First-principles data

## CdZn6Se3Te4 [R3m, #160], biaxial ε∥ = +2%, (0001) plane
PET-MAD-S 1.6 (machine-learned potential) results
E_strain: 6.482 meV/atom
average in-plane stress (σxx + σyy)/2 (tensile > 0): 1.882 GPa

## FePtNi6 [P4/mmm, #123], biaxial ε∥ = +1%, (110) plane
DFT (LDA) results
density of states N(E) averaged over approximately EF ± 0.2 eV: 1.299 states/eV per atom
spin polarization near the Fermi level: -58.98 %
maximum local spin moment: 2.728 Bohr magnetons

## ordered Hg0.5Zn0.5S0.75Te0.25 [P3m1, #156]
Stillinger-Weber (force field) results
compression modulus: 85 GPa

## ordered ZnS0.5Se0.5 [Pmn21, #31]
HSE06@PBE results
calculated band gap: 2.71 eV

## ordered Ge0.25Si0.75 [R3m, #160], +3% (0001) biaxial strain, out-of-plane dimension fixed
PBE+SOC results
calculated band gap: 0.49 eV

## alpha-quartz GeO2 [P3221], at 3 GPa
AM05 results
calculated smallest direct gap: 3.487 eV
lab value: GeO2 (hexagonal, quartz type, P3121) at ambient pressure: band gap 6.6 eV

## spinel ZnFe2O4 [Fd-3m, #227]
PBE+U results
formation enthalpy: -1.75 eV per atom
lab value: formation enthalpy -279.8 kcal/mol, or -1.733 eV/atom (298 K)

## TiN, same cell size and shape as ZrN
DFT-PBEsol results
compression modulus: 88 GPa
lab value: unstrained TiN (rock-salt, Fm-3m): bulk modulus 318 GPa

## cubic Laves phase LuAl2, biaxial ε∥ = -0.75%, (001) plane
DFT (r2SCAN) results
density of states N(E) averaged over approximately EF ± 0.2 eV: 0.538 states/eV per atom

## Hf3SnO8 [P-4m2]
r²SCAN+SOC results
average volume per atom: 11.2 Å^3/atom

## Bi2RuFeO6 [C2/m]
DFT-PBEsol results
density of states N(E) averaged over approximately EF ± 0.2 eV: 0.620 states/eV per atom
spin polarization near the Fermi level: -30.48 %
maximum local spin moment: 3.228 Bohr magnetons

## HfZrSi2O8 [I-4m2]
DFT-PBEsol results
formation enthalpy: -3.28 eV per atom

## TaVO4 [Cmmm], on the lattice of TaWO4
DFT-PBE results
average nearest-neighbor distance: 1.999 angstrom
mean bond length between the V site and its 6 nearest neighbours: 2.025 angstrom

## A15 Cr3Si, biaxial ε∥ = -2.4%, (111) plane
LAK results
average volume per atom: 11.2 Å^3/atom
lab value: unstrained Cr3Si (Pm-3n): volume 11.81 Å³/atom (diffraction)

## GdRuGeSi [Immm, #71]
PBE+U results
maximum local spin moment: 6.910 Bohr magnetons

## TiTaNb2N4 [P3m1, #156]
PET-MAD-S 1.6 (machine-learned potential) results
elastic tensor component C44: 201.3 GPa
Hill-averaged Poisson ratio: 0.169
longitudinal sound velocity vl (polycrystalline): 7.688 km s⁻¹
vt (polycrystal): 4.852 km s⁻¹
θD^el: 724.0 K

## IrCo2Ni [P4/mmm, #123], under an applied pressure of 12 GPa
MACE-MPA-0 (machine-learned potential) results
remark: without LO-TO splitting
highest-frequency Γ mode without LO–TO splitting: 256 1/cm

## LaAlO3 [I4/mcm], at 16 GPa
DFT-PBE results
calculated band gap: 3.51 eV
lab value: LaAlO3 (R-3c) at ambient pressure: band gap 5.6 eV (single crystal, optical measurement)

## TlAlPAs [Pmm2]
DFT (LDA) results
isotropic shear modulus μ (Hill approximation): 32.53 GPa
VRH Young's modulus: 84.12 GPa
Hill-averaged Poisson ratio: 0.293
longitudinal sound velocity vl (polycrystalline): 4.387 km s⁻¹
vt (polycrystal): 2.374 km s⁻¹

## ordered CsTa0.5Nb0.5O3 [Fm-3m, #225]
DFT-PBEsol results
average volume per atom: 13.8 Å^3/atom

## hexagonal Ge2Sb2Te5 [P-3m1], +2% uniaxial strain along [1-100]
rev-vdW-DF2 results
lattice parameter along the a axis: 4.338 angstrom
lattice parameter c: 16.98 angstrom
ρ: 6.235 g/cm3
average nearest-neighbor distance: 3.005 angstrom
minimum first-shell coordination distance d_min of Ge: 2.990 angstrom
longest Ge–neighbour distance in the first coordination sphere: 3.029 angstrom
lab value: unstrained Ge2Sb2Te5 (hexagonal, P-3m1): a = 4.216, c = 17.174 Å; unstrained Ge2Sb2Te5 (trigonal, P-3m1): density 6.441 g/cm³ (X-ray density)

## Mg2PdZn [P4/mmm], -3% uniaxial strain along [110], other dimensions held
DFT-PBEsol results
lowest zone-center optical phonon frequency (negative if imaginary): 107.0 1/cm

## AgI-IV, biaxial ε∥ = +1.5%, (001) plane
PBE+D3 results
calculated smallest direct gap: 1.323 eV
lab value: unstrained AgI (wurtzite, P63mc): band gap 2.8 eV (300 K)

## PbSiC2 [Pmm2, #25], under an applied pressure of 1 GPa
rev-vdW-DF2 results
longest C–neighbour distance in the first coordination sphere: 1.506 angstrom
volumetric change: -1.921 %